| Compound | Symmetry | System | measured | Method | Remark | Result |
|---|---|---|---|---|---|---|
| CdZnGeO4 | Pmma, #51 | - | - | MACE-MPA-0+D3(BJ) (machine-learned potential) | - | compression modulus 148 GPa |
| CsCl-type RuAl | - | neutral point defect V_Al, 32-site supercell | - | DFT (PBEsol) | - | average displacement of first-nearest-neighbor atoms away from the defect site -0.069 Å; largest displacement magnitude among host-lattice atoms 0.069 Å |
| LaLuY2N3F3 | Pm, #6 | - | - | DFT (PBE) | - | density 6.236 g/cm3; ⟨dNN⟩ 2.294 Å; a-axis length 6.119 Å; b-axis length 3.645 Å; c-axis length 7.059 Å; conventional unit cell angle β 92.41 degrees |
| MgSnO3 | R3m, #160 | point defect Al_Sn, 1 in every 7, with +2% equibiaxial strain parallel to (0001) in the ordered crystal's frame | MgSnO3 (phase not stated): optical gap = 3.38 eV (film, direct allowed, spray-deposited from 1:1 Mg:Sn solution, annealed at 500 C, Tauc plot) | HSE06 hybrid DFT | - | calculated largest energy gap near the Fermi level 1.160 eV; calculated HOMO-LUMO energy gap ΔEHL 0.123 eV; total magnetic moment per cell 1 μB; largest on-site spin moment 0.433 μB |
| MgZnI4 | P2/m | sheet, 2 layers | - | HSE06@PBE | - | calculated lowest direct band-gap energy E_dir 3.188 eV |
| ordered Zr0.5Ti0.5O2 | P21212, #18 | (010) slab, 7.7 Å thick | - | DFT (PBE) | - | CBM depth below vacuum 3.81 eV |
| B2 AuMg | - | - | - | optB86b-vdW | - | density of states within about 0.2 eV of the Fermi energy 0.280 states/eV per atom; ⟨vF⟩ 13.49 10⁵ m/s |
| SnGeH | - | sheet | - | DFT (PBE) | - | CBM depth below vacuum 4.62 eV |
| ordered BaZr0.5Ti0.5O3 | Fm-3m, #225 | neutral point defect V_O (site 2 of 3), 30-site supercell | undoped BaZr0.5Ti0.5O3 (alloy, Pm-3m): band gap = 3.3 eV (diffuse reflectance) | r2SCAN meta-GGA | doubtful: the moment doesn't fit the electron count, so bands are partly filled on this k-mesh | calculated largest energy gap near the Fermi level 1.674 eV; calculated HOMO-LUMO energy gap ΔEHL 0.000 eV |
| Y3Ru | Pnma, #62 | (010) slab, 13.6 Å thick | - | rev-vdW-DF2 | doubtful: it includes the strain energy of another functional's geometry | γ_surf 1.15 J m-2 |
| SrCu2O3 | Cmmm | (100) surface, 9.8 Å film | - | r2SCAN meta-GGA | - | calculated Eg 0.00 eV |
| Al3BAs4 | P-43m, #215 | - | - | r2SCAN+rVV10 | doubtful: it includes the strain energy of another functional's geometry | BAs–AlAs mixing energy (F-43m endmembers as reference) 144.3 meV per atom |